RbClF2 (R-3m), at the lattice parameters of CsClF2 | DFT (r2SCAN) | lowest optical phonon frequency at Γ (imaginary shown as negative): 48.85 cm^-1 | ⟨ε_∞⟩: 1.877 | static refractive index n(0) averaged over directions: 1.370 | double refraction (n_e − n_o): 0.212
MgZrIrCo (F-43m) | hybrid DFT (HSE06) | density of electronic states g(E) within roughly 0.2 eV on either side of the Fermi level: 0.091 states/eV per atom
Sc3AlN4 (I4/mmm), +1% biaxial strain in the (001) plane, other dimensions held | DFT (PBEsol) | strain energy: 3.043 meV per atom | average in-plane stress (tensile positive): 4.863 GPa
Cs2MgH4 (I4/mmm), -1.6% [100] uniaxial strain | SevenNet-l3i5+D3(BJ) (machine-learned potential) (remark: without LO-TO splitting) | ω_max(Γ): 1039 cm^-1
BiSb3Te4S2 (Pm) | rVV10 | compression modulus: 34 GPa
HfIrCu (Cmcm), ε_biax = -2.25% in the (010) plane | DFT (PBEsol) (remark: without LO-TO splitting) | ω_max(Γ): 269 cm^-1
Cu4Sn (I4/m) | DFT (PBEsol) | density of electronic states g(E) within roughly 0.4 eV on either side of the Fermi level: 0.262 states/eV per atom | highest phonon frequency at q = 0 for the cell used in the calculation: 210.4 cm^-1
AcOH (R-3m) | DFT (PBEsol) (remark: without LO-TO splitting) | ω_max(Γ): 872 cm^-1
BaSrS2O8 (R-3), at 10 GPa | PBEsol0+SOC | lowest optical phonon frequency at Γ (imaginary shown as negative): -27.86 cm^-1
InSn (P4/mmm), +2% [100] uniaxial strain | SevenNet-0 (machine-learned potential) (remark: without LO-TO splitting) | ω_max(Γ): 49 cm^-1
vanadium diboride (P6_3/mmc) | OFR2 | atomic volume: 8.3 Å³ per atom; vs expt.: VB2 (P6/mmm): volume 7.82 Å³/atom (diffraction)
TiMo3 (Fm-3m) | DFT (r2SCAN) | electron-phonon resistivity at 300 K: 8.6 μΩ·cm
HfRh2Fe (P4/mmm) | hybrid DFT (HSE06) (remark: not the ground state) | E_f: -0.89 eV/atom
Ti2VSn (P4/mmm), at the lattice parameters of Ti2TaSn | DFT (r2SCAN) | density of electronic states g(E) within roughly 0.2 eV on either side of the Fermi level: 0.824 states/eV per atom | mean Fermi speed: 2.981 10⁵ m/s | directionally averaged bare plasma frequency: 3.498 eV | ħω_p,ab: 3.370 eV | c-axis Drude plasma frequency: 3.740 eV | ⟨ρλ⟩ (orientational average): 13.61 10⁻¹⁶ Ω m²
CaF2-type nickel disilicide, applied [110]–[001] shear of +4.5% | hybrid DFT (HSE06) | calculated band-gap energy: 0.00 eV
Sc5Co4Ni (P4/mmm), +0.8% uniaxial strain along [100] | hybrid DFT (HSE06) (remark: doubtful: the cells may be in different spin or electronic states, so their differences needn't come from the stated change) | total magnetic moment per atom: 0.13 μ_B/atom
thortveitite-type yttrium pyrosilicate, ε_biax = -1% in the (001) plane | hybrid DFT (HSE06) | calculated minimum direct energy gap: 6.699 eV
ZnTi2Mo (P4/mmm) | DFT (PBEsol) | electron-phonon resistivity at 300 K: 29.7 μΩ·cm
CsBaP (P4/nmm) | DFT (PBEsol) (remark: doubtful) | static k value: 11.4
SnMoTe4 (P-6m2), at the lattice parameters of TiMoTe4 | r2SCAN+rVV10 | density of electronic states g(E) within roughly 0.2 eV on either side of the Fermi level: 0.344 states/eV per atom
V6RuCo (Pm-3) | DFT (r2SCAN) | electron-phonon resistivity at 300 K: 28.9 μΩ·cm
yttrium scandate (Pnma) | DFT (r2SCAN) | static k value: 26.2; vs expt.: YScO3 (amorphous): static permittivity 17 (film)
D1a WNi4, +1.2% [110] uniaxial strain | PET-OMAD-S (machine-learned potential) (remark: without LO-TO splitting) | ω_max(Γ): 257 cm^-1
Ti2VZn (P4/mmm) | DFT (r2SCAN) | atomic volume: 15.3 Å³ per atom